DFT results

r²SCANh predicts that rhombohedral manganese selenophosphate (MnPSe₃) (No. 148) has a calculated smallest valence-to-conduction band separation at the same k-point of 2.53 eV. In experiments on it, the band gap is 2.27 eV (rhombohedral van der Waals layered, optical absorption).

revTPSS gives NaV2O4 (C2/c) a calculated smallest valence-to-conduction band separation at the same k-point of 0.17 eV.

HSE06+D3 gives monoclinic K₂CuGa₃Se₆ (No. 15) a calculated smallest valence-to-conduction band separation at the same k-point of 2.53 eV.

DD-RSH-CAM with spin-orbit coupling predicts that monoclinic Y₂Mo₄O₁₅ (No. 14) (on the r2SCAN structure) has a calculated smallest valence-to-conduction band separation at the same k-point of 6.67 eV.

HSE06+D3 predicts that tetragonal scheelite bismuth orthovanadate has a calculated smallest valence-to-conduction band separation at the same k-point of 3.41 eV.

rev-vdW-DF2 gives Ba2In2Se5 (Pbca) a calculated smallest valence-to-conduction band separation at the same k-point of 1.29 eV.

HSE06 predicts that monoclinic Pb₇O₄(BO₃)Br₃ (No. 15) has a calculated smallest valence-to-conduction band separation at the same k-point of 3.00 eV.

HSE06+D3 gives beta-NaFeO2-type lithium indium sulfide a calculated smallest valence-to-conduction band separation at the same k-point of 3.47 eV. In experiments on it, the band gap is 3.57 eV (orthorhombic, direct).

SCAN predicts that δ-yttrium sesquisulfide has a calculated smallest valence-to-conduction band separation at the same k-point of 1.88 eV. Measurements on it find a band gap of 2.58 eV (monoclinic).

G0W0 from r²SCAN predicts that rhombohedral KBOC (K₃B₆O₁₀Cl) (No. 160) (on the r2SCAN structure) has a calculated smallest valence-to-conduction band separation at the same k-point of 9.00 eV.

HSEsol predicts that Ca3WO6 (P21/c) has a calculated smallest valence-to-conduction band separation at the same k-point of 4.97 eV.

B3LYP predicts that YAG (yttrium aluminum garnet) has a calculated smallest valence-to-conduction band separation at the same k-point of 6.61 eV. Experiment gives it an optical gap of 6.9 eV (295 K, host exciton peak).

r²SCANh gives δ-NaAsSe₂ (on the r2SCAN+rVV10 structure) a calculated smallest valence-to-conduction band separation at the same k-point of 1.73 eV. When NaAsSe2 (Pc) is measured, the band gap is 1.75 eV (powder, optical absorption edge).

vdW-DF2 gives BaMnF4 (Cmc21) a calculated smallest valence-to-conduction band separation at the same k-point of 2.49 eV.

an optimally tuned hybrid gives orthorhombic Ba₂SmInTe₅ (No. 36) (on the r2SCAN+rVV10 structure) (remark: 4f levels left out) a calculated smallest valence-to-conduction band separation at the same k-point of 1.76 eV.

rev-vdW-DF2 predicts that cubic boron monophosphide has a calculated smallest valence-to-conduction band separation at the same k-point of 3.44 eV. Experimentally, BP (F-43m) has a smallest direct gap of 4.25 eV (film, photo- and electroreflectance).

r²SCAN0 gives orthorhombic Cs₂MgGe₃Se₈ (No. 19) (on the r2SCAN+rVV10 structure) a calculated smallest valence-to-conduction band separation at the same k-point of 3.36 eV. Experimentally, Cs2MgGe3Se8 (P212121) has a band gap of 2.04 eV (orthorhombic).

PBE0 predicts that triclinic dipotassium dimolybdate (K₂Mo₂O₇) (No. 2) has a calculated smallest valence-to-conduction band separation at the same k-point of 5.83 eV.

r²SCAN predicts that orthorhombic Dy₄GaSbS₉ (No. 41) (remark: 4f levels left out) has a calculated smallest valence-to-conduction band separation at the same k-point of 2.66 eV. Measurements on it find a band gap of 2.58 eV (orthorhombic).

PBE+D3 gives hetaerolite (zinc manganese oxide) a calculated smallest valence-to-conduction band separation at the same k-point of 0.96 eV. As measured, it has a band gap of 1.7 eV (spinel, p-type).

CAM-B3LYP predicts that alpha-trimagnesium diantimonide (on the r2SCAN+rVV10 structure) has a calculated smallest valence-to-conduction band separation at the same k-point of 4.19 eV.

r²SCAN+D4 gives monoclinic RbBiGeS₄ (No. 14) a calculated smallest valence-to-conduction band separation at the same k-point of 2.28 eV.

HSEsol gives wurtzite CdSe (P63mc) a calculated smallest valence-to-conduction band separation at the same k-point of 1.48 eV. In experiments on CdSe (P63mc), the band gap is 1.73 eV (wurtzite, at Γ).

HSE06 gives TlPbI3 (Cmcm) a calculated smallest valence-to-conduction band separation at the same k-point of 2.89 eV. As measured, it has a band gap of 2.3 eV.